DFT results

InGa2AlO6 (Cm), at 12 GPa by r²SCAN => calculated lowest direct bandgap 3.237 eV
Mg<sub>5</sub>Zn<sub>2</sub>O<sub>7</sub> (I4/mmm, No. 139) by GGA-PBE => calculated lowest direct bandgap 3.186 eV
β-disodium disulfide, -0.5% [0001] uniaxial strain by GW (G0W0@PBE) => calculated lowest direct bandgap 2.894 eV
In<sub>3</sub>ScN<sub>4</sub> (P3m1, No. 156), using the In<sub>3</sub>AlN<sub>4</sub> cell parameters by DFT-LDA => calculated lowest direct bandgap 0.675 eV
Ba3Ti2SnO9 (Cm), on the lattice of Pb3Ti2SnO9 by GGA-PBE => calculated lowest direct bandgap 2.602 eV
GaBP<sub>2</sub> (P-4m2, No. 115) by DFT-LDA => calculated lowest direct bandgap 0.619 eV
chalcopyrite LiInS2 (I-42d) by HSE06@PBE => calculated lowest direct bandgap 3.069 eV; vs measured: LiInS2 (Pna21): band gap 3.56 eV (295 K, optical transmittance)
BaPbTi2O6 (Fm-3m) by GGA-PBE => calculated lowest direct bandgap 1.822 eV
ZrGe<sub>2</sub>N<sub>4</sub> (R3m, No. 160) by HSE06@PBE => calculated lowest direct bandgap 1.970 eV
germanium(II) fluoride (P2<sub>1</sub>2<sub>1</sub>2<sub>1</sub>, No. 19), uniaxial ε_[001] = +4.5%, ε<sub>⊥</sub> = 0 by HSE06@PBE => calculated lowest direct bandgap 5.570 eV
MgHgSe<sub>2</sub> (P-4m2, No. 115) by PBEsol0 => calculated lowest direct bandgap 2.104 eV
Na<sub>2</sub>TaNbO<sub>6</sub> (R3, No. 146), +0.5% [0001] uniaxial strain by HSE06@PBE => calculated lowest direct bandgap 4.577 eV